Computed values

InAl3Ga2N6 (space group Cm, monoclinic) (+3% equibiaxial strain in (001)) was studied in GGA-PBEsol, where its total (electronic + ionic) dielectric constant equals 10.9.
CsClF6 (space group R-3, rhombohedral) (-0.8% equibiaxial strain in (0001)) was studied in r²SCAN+D3(BJ)-ATM, where its total (electronic + ionic) dielectric constant equals 8.2.
Within GGA-PBEsol, Mg2Bi2S4IBr (space group Cm, monoclinic) is found to have a total (electronic + ionic) dielectric constant of 24.6.
Ca2In4SO7 (space group R3m, rhombohedral) was studied in r²SCAN, where its total (electronic + ionic) dielectric constant equals 11.3.
Within GGA-PBEsol, AgAlS2 (space group P3m1) is found to have a total (electronic + ionic) dielectric constant of 19.7.
Ga2Al3P3As2 (space group Imm2, orthorhombic) (at 2 GPa) was studied in r²SCAN, where its total (electronic + ionic) dielectric constant equals 10.5.
BaSrLu2Se6 (space group Cm, monoclinic) (lattice fixed to that of BaSrSc2Se6) was studied in GGA-PBEsol, where its total (electronic + ionic) dielectric constant equals 15.9.
Na3AgBr3I (space group Cm, monoclinic) was studied in GGA-PBEsol, where its total (electronic + ionic) dielectric constant equals 4.6.
Within r²SCAN, Na2HgSe2 (space group I4/mmm, tetragonal) (-0.8% equibiaxial strain in (001)) is found to have a total (electronic + ionic) dielectric constant of 7.0.
NaLiGa2Se4 (space group I-4) was studied in GGA-PBEsol, where its total (electronic + ionic) dielectric constant equals 8.9.
Within GGA-PBEsol, Na2YBiTeSe3 (space group Pm, monoclinic) is found to have a total (electronic + ionic) dielectric constant of 22.2.
SrCaS2 (space group R-3m) was studied in GGA-PBEsol, where its total (electronic + ionic) dielectric constant equals 11.6.
Within r²SCAN+D3(BJ)-ATM, KNa2ZnH5 (space group Immm) (-1% biaxial strain in the (001) plane) is found to have a total (electronic + ionic) dielectric constant of 12.4.
Mg2CdZnSe2S2 (space group C2, monoclinic) was studied in r²SCAN, where its total (electronic + ionic) dielectric constant equals 7.9.
BaBO3 (space group P1) was studied in r²SCAN, where its total (electronic + ionic) dielectric constant equals 8.2.
Within GGA-PBEsol, MgNa2SiSe4 (space group I-42m, tetragonal) is found to have a total (electronic + ionic) dielectric constant of 7.0.
Within r²SCAN+D3(BJ), B2NP (space group P-4m2) is found to have a total (electronic + ionic) dielectric constant of 9.8.
Rb3AuBr2 (space group Immm) was studied in GGA-PBEsol, where its total (electronic + ionic) dielectric constant equals 5.6.
Within r²SCAN, SrYAgTe3 (space group Cmcm) is found to have a total (electronic + ionic) dielectric constant of 17.3.
pyrite-type silicon dioxide was studied in AM05, where its total (electronic + ionic) dielectric constant equals 14.6. Measurements on SiO2 (amorphous, fused quartz) find a static permittivity of 3.9 (at 1 MHz).
SrSnO3 (space group Imma) (+1.5% shear strain between [010] and [100]) was studied in GGA-PBEsol, where its total (electronic + ionic) dielectric constant equals 19.9. In experiments on unstrained SrSnO3 (Pnma), the static permittivity is 12 (ceramic).
Within GGA-PBEsol, CsRbInGaO4 (space group I-4, tetragonal) is found to have a total (electronic + ionic) dielectric constant of 11.9.
Mg3NBi (space group Pm-3m) was studied in GGA-PBEsol (remark: doubtful), where its total (electronic + ionic) dielectric constant equals 30.7.
Within GGA-PBEsol, FrScSe2 (space group R-3m, rhombohedral) (lattice fixed to that of FrLuSe2) is found to have a total (electronic + ionic) dielectric constant of 19.2.
Within GGA-PBEsol, MgCa2F6 (space group P-31m, trigonal) (uniaxially strained by +1.5% along [0001]) is found to have a total (electronic + ionic) dielectric constant of 7.0.
LuTaO4 (lutetium orthotantalate) (space group I4_1/a, tetragonal) was studied in r²SCAN, where its total (electronic + ionic) dielectric constant equals 22.0. When LuTaO4 (M'-type fergusonite, P2/a, P2/c) is measured, the static permittivity is 16.2 (ceramic, 300 K, infrared reflectivity fit).
BaSrMgAs2 (space group Cmc21) was studied in GGA-PBEsol (remark: doubtful), where its total (electronic + ionic) dielectric constant equals 16.8.
Na2ZnSiTe4 (space group I-4, tetragonal) was studied in r²SCAN, where its total (electronic + ionic) dielectric constant equals 9.4.
Within PBEsol+D3(BJ)-ATM, Rb2Mg2H4ClF (space group I4/mmm, tetragonal) is found to have a total (electronic + ionic) dielectric constant of 10.9.
PbCd2STe2 (space group P3m1, trigonal) was studied in r²SCAN, where its total (electronic + ionic) dielectric constant equals 12.3.
KYS2 (space group R-3m, rhombohedral) (+2% equibiaxial strain in (11-20)) was studied in r²SCAN+D3(BJ)-ATM, where its total (electronic + ionic) dielectric constant equals 11.2.
La2OTe2 (space group Ibam, orthorhombic) was studied in r²SCAN (remark: doubtful), where its total (electronic + ionic) dielectric constant equals 22.3.